DFT results

Q: What does r²SCAN+rVV10 give for BP4S3Br3 (space group P21/m, monoclinic)?
A: The ∂E_g/∂p is -80.9 meV/GPa, the computed volumetric deformation potential of the energy gap is 0.99 eV, the computed volume deformation potential of the minimum direct band gap is 0.91 eV and the bulk modulus is 12.3 GPa.

Task: estimate the r²SCAN+U result for CrTaMoO6 (space group C2/c, monoclinic).
Answer: ∂E_g/∂p -1.3 meV/GPa, computed volumetric deformation potential of the energy gap 0.29 eV, computed volume deformation potential of the minimum direct band gap 0.21 eV, logarithmic derivative of the magnetic moment with respect to volume 0.22 and bulk modulus 226 GPa

Q: What does r2SCAN give for LaSiP3 (space group P21/c, monoclinic)?
A: The ∂E_g/∂p is -36.5 meV/GPa, the computed volumetric deformation potential of the energy gap is 2.28 eV, the computed volume deformation potential of the minimum direct band gap is 0.58 eV and the bulk modulus is 62.5 GPa.

Task: estimate the r2SCAN result for matlockite-type SrBrF (space group P4/nmm, tetragonal).
Answer: ∂E_g/∂p -63.7 meV/GPa, computed volumetric deformation potential of the energy gap 2.56 eV, computed volume deformation potential of the minimum direct band gap 2.56 eV and bulk modulus 40.2 GPa
In the lab, it shows a bulk modulus of 51 GPa.

Task: estimate the r²SCAN+U result for Sr5Mn5O13 (space group P4/m, tetragonal).
Answer: ∂E_g/∂p 5.5 meV/GPa, computed volumetric deformation potential of the energy gap -0.73 eV, computed volume deformation potential of the minimum direct band gap -0.90 eV, logarithmic derivative of the magnetic moment with respect to volume 0.28 and bulk modulus 132 GPa

Q: What does r2SCAN give for KYbSiS4 (space group P21)?
A: The ∂E_g/∂p is -35.7 meV/GPa, the computed volumetric deformation potential of the energy gap is 0.90 eV, the computed volume deformation potential of the minimum direct band gap is 0.85 eV, the logarithmic derivative of the magnetic moment with respect to volume is 0.04 and the bulk modulus is 25.2 GPa.

Q: What does r2SCAN give for SrZnOSe (space group P63mc)?
A: The ∂E_g/∂p is 66.7 meV/GPa, the computed volumetric deformation potential of the energy gap is -4.12 eV, the computed volume deformation potential of the minimum direct band gap is -4.12 eV and the bulk modulus is 61.8 GPa.

Task: estimate the r2SCAN result for Ca5Si2As6 (space group Pbam).
Answer: ∂E_g/∂p 5.5 meV/GPa, computed volumetric deformation potential of the energy gap -0.29 eV, computed volume deformation potential of the minimum direct band gap -0.42 eV and bulk modulus 52.3 GPa

Task: estimate the r2SCAN result for Cs2LiFe(CN)6 (space group Fm-3m).
Answer: ∂E_g/∂p -59.6 meV/GPa, computed volumetric deformation potential of the energy gap 1.65 eV, computed volume deformation potential of the minimum direct band gap 0.82 eV, logarithmic derivative of the magnetic moment with respect to volume 0.05 and bulk modulus 27.7 GPa

Q: What does r²SCAN+rVV10 give for MgCd2Se2S (space group Cmc21)?
A: The ∂E_g/∂p is 54.6 meV/GPa, the computed volumetric deformation potential of the energy gap is -3.04 eV, the computed volume deformation potential of the minimum direct band gap is -3.04 eV and the bulk modulus is 55.7 GPa.

Task: estimate the r²SCAN+rVV10 result for C20H36BrCuN4 (space group I-4m2, tetragonal).
Answer: ∂E_g/∂p 107 meV/GPa, computed volumetric deformation potential of the energy gap -1.21 eV, computed volume deformation potential of the minimum direct band gap -1.53 eV and bulk modulus 11.3 GPa

Task: estimate the r²SCAN+rVV10 result for LiBaAs (space group P-6m2).
Answer: ∂E_g/∂p -9.7 meV/GPa, computed volumetric deformation potential of the energy gap 0.37 eV, computed volume deformation potential of the minimum direct band gap 0.37 eV and bulk modulus 38.2 GPa

Q: What does r2SCAN give for triclinic RbNbO3?
A: The ∂E_g/∂p is 37.9 meV/GPa, the computed volumetric deformation potential of the energy gap is -1.50 eV, the computed volume deformation potential of the minimum direct band gap is -1.52 eV and the bulk modulus is 39.5 GPa.

Q: What does r²SCAN+rVV10 give for W3MoSe4S4 (space group P3m1)?
A: The ∂E_g/∂p is -19.6 meV/GPa, the computed volumetric deformation potential of the energy gap is 0.79 eV, the computed volume deformation potential of the minimum direct band gap is -1.70 eV and the bulk modulus is 40.2 GPa.

Task: estimate the r2SCAN result for Ca4O(PO4)2 (space group P21, monoclinic).
Answer: ∂E_g/∂p 33.3 meV/GPa, computed volumetric deformation potential of the energy gap -2.81 eV, computed volume deformation potential of the minimum direct band gap -2.78 eV and bulk modulus 84.4 GPa

Q: What does r²SCAN+U give for Zn2Ni3O8 (space group C2/m, monoclinic)?
A: The ∂E_g/∂p is 7.6 meV/GPa, the computed volumetric deformation potential of the energy gap is -1.28 eV, the computed volume deformation potential of the minimum direct band gap is -1.10 eV and the bulk modulus is 170 GPa.

Q: What does r²SCAN+rVV10 give for BaEr2Se4 (space group Pnma, orthorhombic) (remark: 4f levels left out)?
A: The ∂E_g/∂p is -48.1 meV/GPa, the computed volumetric deformation potential of the energy gap is 2.86 eV, the computed volume deformation potential of the minimum direct band gap is 2.86 eV and the bulk modulus is 59.3 GPa.

Task: estimate the r2SCAN result for BaTh(PO4)2 (space group C2/c, monoclinic).
Answer: ∂E_g/∂p 38.4 meV/GPa, computed volumetric deformation potential of the energy gap -2.84 eV, computed volume deformation potential of the minimum direct band gap -2.79 eV and bulk modulus 74.0 GPa

Task: estimate the r2SCAN result for Na3RhH6 (space group Pnma, orthorhombic).
Answer: ∂E_g/∂p 35.7 meV/GPa, computed volumetric deformation potential of the energy gap -1.08 eV, computed volume deformation potential of the minimum direct band gap -1.08 eV and bulk modulus 30.3 GPa

Task: estimate the r²SCAN+rVV10 result for CsSb2S4 (space group P-1, triclinic).
Answer: ∂E_g/∂p -108 meV/GPa, computed volumetric deformation potential of the energy gap 2.09 eV, computed volume deformation potential of the minimum direct band gap 1.39 eV and bulk modulus 19.4 GPa

Task: estimate the r2SCAN result for Bi(SeO3)Cl (space group P212121, orthorhombic).
Answer: ∂E_g/∂p -84.0 meV/GPa, computed volumetric deformation potential of the energy gap 1.76 eV, computed volume deformation potential of the minimum direct band gap 1.51 eV and bulk modulus 20.9 GPa

Task: estimate the r²SCAN+U result for Co2V2O5(SeO3)2 (space group P21/m, monoclinic).
Answer: ∂E_g/∂p -51.9 meV/GPa, computed volumetric deformation potential of the energy gap 3.10 eV, computed volume deformation potential of the minimum direct band gap 3.16 eV, logarithmic derivative of the magnetic moment with respect to volume 0.00 and bulk modulus 59.8 GPa

Q: What does r²SCAN+rVV10 give for WMo3Se2S6 (space group P-6m2, hexagonal)?
A: The ∂E_g/∂p is -28.9 meV/GPa, the computed volumetric deformation potential of the energy gap is 1.17 eV, the computed volume deformation potential of the minimum direct band gap is -1.75 eV and the bulk modulus is 40.5 GPa.

Q: What does r²SCAN+U+rVV10 give for brucite-type Mn(OH)2?
A: The ∂E_g/∂p is 43.5 meV/GPa, the computed volumetric deformation potential of the energy gap is -2.34 eV, the computed volume deformation potential of the minimum direct band gap is -2.63 eV, the logarithmic derivative of the magnetic moment with respect to volume is 0.04 and the bulk modulus is 53.8 GPa.
In experiments on it, the bulk modulus is 37 GPa (CdI2-type layered hydroxide, high-pressure powder XRD).